Computed values

r²SCAN predicts that TiGe2O6 in C2, #5 has a volume of 15.1 Å³ per atom.
PET-OMAD-S (machine-learned potential) gives Ta3HfSi4 in Pmmm, #47 a volume of 15.8 Å³ per atom.
PET-OMAD-S (machine-learned potential) predicts that K4AgAuSbAs in Cm (-0.75% biaxial strain in the (001) plane) has a volume of 30.6 Å³ per atom.
GGA-PBE gives TiSiC2 in P6_3mc, #186 (biaxially strained by +1.6% in the (11-20) plane) a volume of 12.1 Å³ per atom.
bond-order (force field) gives cadmoselite (cadmium(II) selenide) (P = 2 GPa) a volume of 26.7 Å³ per atom. Measurements on CdSe (P63mc) at ambient pressure find a volume of 28.05 Å³/atom (diffraction).
rVV10 predicts that Co3BN3 in P4/mmm, #123 (remark: not the ground state; doubtful) has a volume of 9.1 Å³ per atom.
PET-MAD-S 1.6 (machine-learned potential) predicts that InLiK4F8 in C2/m, #12 has a volume of 16.2 Å³ per atom.
rev-vdW-DF2 predicts that NaCl-type hafnium(IV) carbide has a volume of 12.4 Å³ per atom.
GGA-PBEsol predicts that copper aluminum dioxide in I-42d, #122 (biaxially strained by +2.4% in the (001) plane) has a volume of 11.0 Å³ per atom. In the lab, unstrained CuAlO2 (R-3m) shows a volume of 10.04 Å³/atom (diffraction).
MACE-MPA-0 (machine-learned potential) gives SnCSi2O8 in Cmmm, #65 a volume of 9.4 Å³ per atom.
GGA-PBE predicts that WMoO5 in I4mm, #107 has a volume of 18.0 Å³ per atom.
GGA-PBE predicts that NiIrGeSi in Pm, #6 has a volume of 14.3 Å³ per atom.